Q: What does HSE give for CuPdV2 (P4/mmm)?
A: The volume per atom is 13.1 Å^3/atom.

Q: What does r²SCAN give for TiAg3 (P63/mmc)?
A: The volume per atom is 17.3 Å^3/atom.

Task: estimate the HSEsol result for dicobalt boride (I4/mcm).
Answer: volume per atom 8.4 Å^3/atom
In the lab, it shows a volume of 8.85 Å³/atom (diffraction).

Q: What does r²SCAN give for ScAgSe2 (R-3m)?
A: The volume per atom is 26.4 Å^3/atom.